First-principles data

Ba$_{2}$Cl$_{2}$O$_{2}$Zn (space group C2/m) was studied in DFT (PBEsol), where its calculated direct gap E$_{g}$,dir equals 4.180 eV.
Within PBE0, HgPbSe$_{2}$ (space group Pnma) is found to have a calculated direct gap E$_{g}$,dir of 1.952 eV.
Within HSE06+D3, C$_{10}$H$_{10}$Cl$_{2}$CdN$_{6}$O$_{2}$ (space group P-1) is found to have a calculated direct gap E$_{g}$,dir of 3.961 eV.
Within AM05, Al$_{2}$InN$_{4}$Sc (space group Cmmm) (under 6 GPa pressure) is found to have a calculated direct gap E$_{g}$,dir of 2.703 eV.
Cd3Zn2STe4 (space group Cm) was studied in OFR2, where its calculated direct gap E$_{g}$,dir equals 0.862 eV.
Within HSE06 hybrid DFT, O$_{6}$PbSnTi$_{2}$ (space group Amm2) (-1.5% [100] uniaxial strain, lateral dimensions fixed) is found to have a calculated direct gap E$_{g}$,dir of 2.574 eV, a strain energy of 2.313 meV atom⁻¹ and an axial stress under uniaxial loading (tensile positive) of -2.992 GPa.
Experiment gives BaCu2S2 (α, Pnma) a band gap of 2.3 eV. BaCu2S2 (space group I4/mmm) was studied in DFT-LDA, where its calculated direct gap E$_{g}$,dir equals 0.211 eV.
Within r2SCAN+D3(BJ), C$_{14}$H$_{10}$N$_{4}$ (space group P-1) is found to have a calculated direct gap E$_{g}$,dir of 2.637 eV.
In the lab, O2Si (P42/mnm) shows an optical gap of 8.75 eV (single crystal, 290 K, optical absorption threshold). Within HSE06 hybrid DFT, O$_{2}$Si (space group P6$_{3}$22) is found to have a calculated direct gap E$_{g}$,dir of 7.354 eV.
Experimentally, CdO3Ti (Pnma) has a band gap of 2.8 eV (powder, diffuse reflectance). Within TASK, CdO$_{3}$Ti (space group I4/mcm) is found to have a calculated direct gap E$_{g}$,dir of 2.908 eV.
Bi$_{2}$SSb$_{2}$Te$_{5}$ (space group P2/m) ((001) biaxial strain, ε$_{∥}$ = +1.5%, ε$_{⊥}$ = 0) was studied in HSE06+D3, where its calculated direct gap E$_{g}$,dir equals 0.488 eV, its strain energy equals 4.039 meV atom⁻¹ and its average in-plane stress (tensile positive) equals 1.301 GPa.
CdSn2ZnO4 (space group Imm2) was studied in RS-DDH, where its calculated direct gap E$_{g}$,dir equals 1.687 eV.